Compound; Symmetry; Case; Theory; Volume [Å³ per atom]; experimental value
ordered Mg0.5Cd0.5Ag; Fm-3m; -; vdW-DF-C09; 17.9; volume = 18.29 Å³/atom (diffraction)
cadmium iridium silicide (CdIrSi3); I4mm; -; PET-MAD-S 1.6 (machine-learned potential); 16.2; -
ordered Zr0.5Hf0.5C; P4/mmm; -; LDA; 12.2; -
xenotime YPO4; -; -; LDA; 11.5; volume = 11.90 Å³/atom (diffraction)
antifluorite Rb2S; -; -; PBE+D3(BJ); 38.2; volume = 37.31 Å³/atom (diffraction)
rock-salt BaS; Fm-3m; -; PBEsol; 31.9; volume = 32.58 Å³/atom (diffraction)
D022 TiAl3; I4/mmm; -; PBE; 15.9; -
iron zirconium silicide (Fe2ZrSi2); I4/mmm; -; PBEsol; 13.4; -
In2NAs; P-4m2; -; PBEsol; 21.1; -
gallium aluminum phosphide (GaAl2P3); I-4m2; -; LDA; 20.1; -
zinc-blende BP; F-43m; -; PBEsol; 11.6; volume = 11.77 Å³/atom (diffraction)
Ru3Pt; P-6m2; -; r2SCAN; 14.0; -
Si2N2O; Cmc21; -; PBEsol; 12.0; volume = 11.70 Å³/atom (diffraction)
BePbSnSe3; P3m1; -; PBEsol; 24.8; -
intermetallic AuAg2In; P-6m2; -; r2SCAN; 18.9; -
intermetallic BaAu2; P6/mmm; -; MACE-MPA-0 (machine-learned potential); 29.6; volume = 27.44 Å³/atom (diffraction)
α-Hf; -; -; PBE; 22.5; volume = 22.38 Å³/atom (diffraction)
hcp Mg; -; -; r²SCAN+D3(BJ); 22.1; volume = 23.24 Å³/atom (diffraction)
lutetium titanium hydride (LuTi3H8); Pm-3m; -; PET-OMAD-S (machine-learned potential); 7.7; -
ordered Ga0.5Al0.5Sb; P3m1; -; PBEsol; 29.0; -
MoAl2; P6/mmm; -; PBEsol; 14.9; -
face-centered cubic Ba; -; -; PBE; 63.8; Ba (Im-3m): volume = 62.50 Å³/atom (5 K, diffraction)
Ru4Ti3Al; Im-3m; -; MACE-MPA-0 (machine-learned potential); 14.3; -
NaSbF6; Fm-3m; P = 1.5 GPa; LDA; 16.6; NaSbF6 (Fm-3m) at ambient pressure: volume = 17.13 Å³/atom (diffraction)